Calculated properties

| formula | space group | system | method | remark | result | experimental value |
|---|---|---|---|---|---|---|
| LuAlTa₂O₈ | #3 | - | r²SCAN | - | electron effective mass m* 2.45 m₀ | - |
| ordered Ta₁.₅Nb₀.₅Ru | #38 | - | HSE | - | volume per atom 16 Å3/atom | - |
| Cu₁₄AlSn | #38 | neutral missing Cu atom (VCu) (site 7 of 7), supercell size: 48 atoms, reference: pure elements | HSE | doubtful: it includes the strain energy of another functional's geometry | formation enthalpy 0.8 eV | - |
| MoP2 | Cmc21 | Br substituting for P (4-fold site), 1 in 24 | GGA-PBEsol | - | energy of substitution 2.3 eV | - |
| Rb₂CdCl₂Br₂ | #139 | (1 0 0)-oriented surface, d_slab = 10.4 Å | GGA-PBEsol | - | ionization potential (IP) 6.1 eV | - |
| Rb2ZnAsH | P21/m | Ga substituting for Zn, 1 in 6 | HSE | - | cell length a 7.196 angstrom; b lattice parameter 4.222 angstrom; cell parameter along the c axis 10.34 angstrom; d_avg (doped site to nearest atom) 1.693 angstrom; volume change per atom 0.971 % | - |
| Hf2TiN | Immm | - | PET-MAD-S 1.6 (machine-learned potential) | - | volume per atom 16 Å3/atom | - |
| Sr6Pt2Pd | - | (10-10) film, about 13 Å thick (on the ordered crystal's own axes), with Au for the outermost Pt | GGA-PBEsol | - | average nearest-neighbor distance ⟨dNN⟩ 2.959 angstrom; thickness excluding van der Waals radii 10.88 angstrom; minimum distance d_min from a substitution site to any atom in the rest of the slab 3.053 angstrom | - |
| Sc₅Ir₃ | #2 | neutral Ir interstitial (Irᵢ), 32-atom cell, Sc-rich growth conditions | PET-OMAD-S (machine-learned potential) | - | formation enthalpy 1.9 eV | - |
| Sr3Ca3Sn10 | C2 | - | GGA-PBEsol | - | DOS near EF (about ±0.4 eV) 0.398 states/eV per atom; Hill-averaged shear modulus GH 20.70 GPa; Hill-averaged Young's modulus 52.55 GPa; maximum zone-centre phonon frequency ω_max of the modelled cell 160.8 cm^-1; mixing enthalpy with respect to Cmcm Sr₃Sn₅ and Cmcm Ca₃Sn₅ 15.09 meV per atom; Poisson's ratio (Hill) 0.269 | - |
| anatase (TiO₂) | - | Ru substituting for Ti (RuTi), substituted fraction x = 1/10 | HSE | doubtful | calculated largest Eg near the Fermi energy 2.139 eV | undoped TiO2 (anatase, I41/amd): band gap = 3.29 eV (powder, 300 K, UV-VIS-NIR reflection spectroscopy) |
| Os₂AlInO₈ | #2 | - | HSE | doubtful | largest atomic spin magnetic moment 2.065 μB | - |
| Sc₃NbO | #166 | Bi substituting for Nb (BiNb), substituted fraction x = 1/7 | r²SCAN | - | energy of substitution -3.2 eV | - |
| CoPt₄Pd | #123 | - | EAM (force field) | - | bulk modulus B0 261 GPa | - |
| L12 Ni₃Fe | - | Ti substituting for Fe (TiFe), Ti doping level: 25% | r²SCAN | - | DOS near EF (about ±0.4 eV) 0.580 states/eV per atom; near-EF spin polarization -53.72 %; total spin moment ms of the cell 15.71 μB; largest atomic spin magnetic moment 3.212 μB | - |
| YAgSSe | #4 | (0 0 1)-oriented surface, d_slab = 13.0 Å | HSE | - | calculated Eg (direct) 2.488 eV | - |